Calculated properties

1. rhombohedral Ru2CoAl4 (R-3m, No. 166): vdW-DF3-opt1 computed bandgap energy 0.0 eV
2. rocksalt SnTe, -2.4% uniaxial strain along [001]: HSE12 computed bandgap energy 0.2 eV [lab value: unstrained SnTe (rock salt, Fm-3m): band gap = 0.18 eV]
3. Au9Zn2Cu (Cmmm): vdW-DF2 computed bandgap energy 0.0 eV
4. trigonal VTi2Si2C5 (P3m1, No. 156): r²SCAN E_f -0.2 eV/atom